Simulation summary

orthorhombic Pb2ZrTiO6 (PZT 50/50) [#25] by PBE -> static dielectric constant κ 145 [lab value: PbZr0.5Ti0.5O3 (alloy): static permittivity 1800]
cubic PbSiO3 (lead metasilicate) [#221], (111) plane strained biaxially by -1.6% by PBE (remark: doubtful) -> static dielectric constant κ 69
orthorhombic ordered AlP0.25As0.75 [#25], (001)-plane biaxial strain: +3%, cell clamped out of plane by PBEsol (remark: doubtful) -> static dielectric constant κ 12
cubic Rb2SiF6 [Fm-3m], +1% uniaxial strain along [001], other dimensions held by PBE -> static dielectric constant κ 6
rock-salt magnesium sulphide [#225], (001) plane strained biaxially by +1% by LDA -> static dielectric constant κ 15 [lab value: unstrained MgS (rock salt, Fm-3m): static permittivity 11]
cesium silver indium chloride double perovskite [#225] by PBEsol (remark: doubtful) -> static dielectric constant κ 10
Ba2H3NO6 [P-62m], +1.2% biaxial strain in the (0001) plane by PBEsol -> static dielectric constant κ 11
trigonal AlGa2N3 [#156], +1.5% [11-20] uniaxial strain by LDA -> static dielectric constant κ 9
rock-salt NaCl [Fm-3m] by PBEsol -> static dielectric constant κ 6 [lab value: static permittivity 5.9]
cubic BZO, (110) plane strained biaxially by +1.6% by PBE (remark: doubtful) -> static dielectric constant κ 103 [lab value: unstrained BaZrO3 (Pm-3m): static permittivity 43 (ceramic, at 1 MHz)]
ZrMo2O8 [P-3m1] by PBE+D3(BJ) -> static dielectric constant κ 12
GeSiO4 [P-421m] by PBEsol -> static dielectric constant κ 12